Computed values

| crystal | space group | case | method | remark | result | measured |
|---|---|---|---|---|---|---|
| monoclinic Al4 Ca1 Pt1 | P21/m | Pb(Al) (4-fold site), on 1 of 16 sublattice sites | r2SCAN+SOC | - | density of states within about 0.4 eV of the Fermi level 0.289 states/eV per atom | - |
| Ag2PbBr4 | C2/m | (110) surface, 12.7 Å film | MS2 | - | electron affinity 3.55 eV | - |
| orthorhombic Lu2 O5 Zr1 | Cmcm | - | HISS+SOC | - | calculated band gap 6.51 eV | - |
| LuO2 | C2/m | - | HSE06 | - | calculated widest gap near the Fermi level 5.903 eV; calculated gap between filled and empty levels 5.903 eV | - |
| monoclinic Cs2 S4 Sn2 Sr1 | C2/m | - | HSE06 | - | calculated smallest direct gap 1.539 eV | - |
| monoclinic Ag3 C6 K2 Rb1 | C2/m | - | TM | - | formation energy 0.44 eV per atom | - |
| bct Sn | I4/mmm | (101) surface, 15.4 Å film | r²SCAN | - | density of states within about 0.2 eV of the Fermi level 0.549 states/eV per atom | - |
| (100) orthorhombic As1 Ni1 S1 surface | Pca21 | 11.2-Å-thick slab | LDA | doubtful: it includes the strain energy of another functional's geometry | surface energy 0.84 J/m² | - |
| Pb4S2TeSe | - | sheet | r²SCAN | - | mean distance to the nearest neighbour 2.766 Å; height between the outermost atoms 3.103 Å; lattice constant a 8.970 Å; lattice constant b 17.45 Å; mean distance from Se to its 5 nearest neighbours 3.013 Å; mean distance from Te to its 5 nearest neighbours 3.163 Å | - |
| orthorhombic Ca1 Cs1 I3 | Cmcm | Se(I) (5-fold site), on 1 of 18 sublattice sites | PBEsol | - | net spin moment of the cell 1 μB; largest spin moment on one atom 0.614 μB | - |
| In1 N1 Sr1 | - | (100) surface slab, film thickness ~10 Å, plane indexed on the ordered lattice | MS0 | - | density of states within about 0.2 eV of the Fermi level 0.237 states/eV per atom | - |
| (010) orthorhombic As2 Sr3 surface | Immm | 6.0-Å-thick slab | r²SCAN | - | electron affinity 2.33 eV | - |
| orthorhombic Bi1 Ga1 Ir2 Nb2 | Fdd2 | Fe(Ir), on 1 of 8 sublattice sites | r²SCAN | - | net spin moment of the cell 1 μB; largest spin moment on one atom 1.574 μB | - |
| monoclinic Br4 Hg1 In1 Pb1 Tl1 | Cm | - | MS2 | - | hole mass (harmonic mean over directions) 0.617 m_e | - |
| (001) cubic Nb4 Sb1 Se8 surface | F-43m | 15.8-Å-thick slab | r2SCAN+D3(BJ) | - | surface energy 0.43 J/m² | - |
| orthorhombic O2 Pb1 | Pnma | Au(Pb), on 1 of 8 sublattice sites | r2SCAN+rVV10 | - | density of states within about 0.4 eV of the Fermi level 0.171 states/eV per atom | - |
| Sc5As4Se | I4/m | - | HSE06 | - | density of states within about 0.4 eV of the Fermi level 0.183 states/eV per atom | - |
| Ti6Co5Cu | Immm | - | MACE-MPA-0 (machine-learned potential) | - | shear modulus (Hill average) 36.06 GPa; Young's modulus (Hill average) 100.4 GPa; Poisson's ratio (Hill average) 0.393; longitudinal speed of sound in a polycrystal 5.540 km/s; transverse speed of sound in a polycrystal 2.328 km/s; elastic Debye temperature 329.8 K | - |
| Cd3ZnS3Te | P1 | neutral Zn vacancy (next to 4 S), 32-atom cell, from the pure elements | r2SCAN+SOC | doubtful: it includes the strain energy of another functional's geometry | formation energy 3.79 eV | - |
| La5Ir2O12 | C2/m | Sn substituting for Ir, 1 in 4 | r²SCAN | doubtful: a missing or small moment may come from starting with too little spin, or none | density of states within about 0.4 eV of the Fermi level 0.310 states/eV per atom | - |
| HgZn2S2Se | P3m1 | (11-20) surface, 7.9 Å film | SCAN+rVV10 | - | ionization energy 6.06 eV | - |
| LuCuO3 | Pnma | (100) surface, 6.1 Å film | r²SCAN | - | electron affinity 5.79 eV | - |
| GaNbO4 | P2/c | - | r²SCAN | - | volume 10.6 Å³ per atom | GaNbO4 (C2): volume 12.59 Å³/atom (diffraction) |
| tetragonal Be1 P4 Si2 Zn1 | I-4 | Ga(Zn), on 1 of 4 sublattice sites | HSE06 | doubtful: it includes the strain energy of another functional's geometry | substitution energy 0.96 eV | - |
| (110) cubic Cu1 Hf1 Mg1 Zn1 surface | F-43m | 4.5-Å-thick slab | PBEsol | - | density of states within about 0.2 eV of the Fermi level 0.599 states/eV per atom | - |
| Tl2ZrBr6 | R-3 | sheet, 2 layers | HISS+SOC | - | calculated band gap 3.98 eV | - |
| monoclinic In2 O7 Ti2 | C2/m | - | DSH | - | calculated widest gap near the Fermi level 5.857 eV; calculated gap between filled and empty levels 5.857 eV | - |
| Y2Sc3GaN6 | C2/m | neutral Sc vacancy (site 1 of 2), 36-atom cell | DD-RSH-CAM | doubtful | net spin moment of the cell 1 μB | - |
| rhombohedral Co1 Ge4 Pd1 | R-3m | Ir(Co), on 1 of 4 sublattice sites | r²SCAN | - | density of states within about 0.4 eV of the Fermi level 0.334 states/eV per atom | - |
| h-GaTe | - | Au(Ga), on 1 of 16 sublattice sites | rVV10 | - | density of states within about 0.4 eV of the Fermi level 0.153 states/eV per atom | - |
| tetragonal Ge2 Ir1 Mg1 Sr1 | I-4m2 | V(Ir)×, 25-site supercell, all Δμ = 0 relative to the elemental phases | optB88-vdW | doubtful: it includes the strain energy of another functional's geometry | formation energy 1.06 eV | - |
| rhombohedral Hg2 Se1 Te4 Zn3 | R3m | - | HSE06 | - | volume 30.3 Å³ per atom | - |